Computed values

crystal; symmetry; theory; result; lab value
GeMo2Si3N8; P3m1; DD-r²SCANH with spin-orbit coupling; theoretical energy gap 1.9 eV; -
TiFeH4; R-3m; DFT-r2SCAN; "density 4.47 g cm⁻³; ΔE vs. competing phases 102 meV per atom; atomisation energy per atom 3.29 eV/atom; DOS(EF) 0.28 per eV per atom"; -
In4Se3 (tetraindium triselenide); Pnnm; r²SCAN+rVV10; "density 5.96 g cm⁻³; ΔE vs. competing phases 9 meV per atom; atomisation energy per atom 3.22 eV/atom"; -
Pb2P2Se6 (lead hexaselenohypodiphosphate); P-31c; r²SCAN+rVV10; cell volume per atom 29 Å3/atom; -
KAlSi; Pnma; LAK; magnetization M 0.0 μB/atom; -
Zr4GeSb7; Pm; DFT-r2SCAN; theoretical energy gap 0.0 eV; -
K2NaBF6; Fm-3m; GW (G₀W₀@r²SCAN); theoretical energy gap 12.0 eV; -
C14 W2Co3Si; -; DFT-PBE; "density 13.08 g cm⁻³; ΔE vs. competing phases -48 meV per atom; atomisation energy per atom 6.36 eV/atom; DOS(EF) 1.20 per eV per atom"; -
LaPd2Al3; P6/mmm; the RPA on formation and cohesion (on PBEsol's orbitals); RPA-calculated E_form -0.87 eV/atom; -
NbFeBe4; Cmmm; DFT-r2SCAN; ΔEf -0.1 eV/atom; -
spinel Li2MnCl4; -; r²SCAN+U+rVV10; "density 2.46 g cm⁻³; ΔE vs. competing phases 29 meV per atom"; -
CaO2H2; Pmn2_1; DFT-PBE; magnetization M 0.0 μB/atom; -
VFe2Ni; F-43m; DFT-r2SCAN; cell volume per atom 12 Å3/atom; -
K2AuH4; I4/mmm; DFT-r2SCAN; cell volume per atom 19 Å3/atom; -
SrScO(BO3); Pnma; DFT-r2SCAN; "density 3.93 g cm⁻³; ΔE vs. competing phases 31 meV per atom; atomisation energy per atom 6.65 eV/atom"; -
LuCuS2; P3m1; r²SCANh; ΔEf -1.6 eV/atom; -
EuCr2B6; Immm; DFT-PBE; bulk modulus B0 220 GPa; -
LaReC; P4_2/mmc; DFT-PBE; ΔEf 0.2 eV/atom; -
K2MgFeH6; Fm-3m; DFT-r2SCAN; ΔEf -0.1 eV/atom; -
TiV2O3; P4/mmm; DFT-r2SCAN; magnetization M 0.0 μB/atom; -
RbMnO2; I-42d; DFT-PBE; "maximum local moment m_max 2.85 μB; saturation magnetic polarisation Js 0.00 T; magnetic energy difference ΔE = E_other − EFM (lowest-energy other order) -55 meV per magnetic atom"; -
U2CoNiSn2; P-4m2; DFT-PBE; theoretical energy gap 0.0 eV; -
CuCd2(PO4)2; P-1; DFT-r2SCAN; ΔEf -1.9 eV/atom; -
BaMgF4 (barium magnesium fluoride); Cmc2_1; r²SCAN+rVV10; "density 4.64 g cm⁻³; ΔE vs. competing phases 8 meV per atom; atomisation energy per atom 5.33 eV/atom"; density = 4.539 g/cm³ (orthorhombic, 293 K, X-ray density)
Na3OsO4; Cmmm; DFT-r2SCAN; magnetization M 0.1 μB/atom; -
RbAg4Br5; I-4; DFT-r2SCAN; ΔEf -0.7 eV/atom; -
Fe3VO6; P1; r²SCAN+U; theoretical energy gap 0.1 eV; -
Sr4MnO5; P21/m; DFT-r2SCAN; "maximum local moment m_max 3.86 μB; saturation magnetic polarisation Js 0.00 T; magnetic energy difference ΔE = E_other − EFM (lowest-energy other order) -103 meV per magnetic atom"; -
La2Y4Se11; Pm; DFT-HSE06; theoretical energy gap 0.8 eV; -
KSb2; C2/m; HSEsol; theoretical energy gap 0.7 eV; -
ZrOS (zirconium oxysulfide); P3m1; r²SCAN+rVV10; cell volume per atom 17 Å3/atom; ZrOS (P213): volume = 15.40 Å³/atom (diffraction)
Pd3Sn7Sb2; P-3m1; DFT-PBE; magnetization M 0.0 μB/atom; -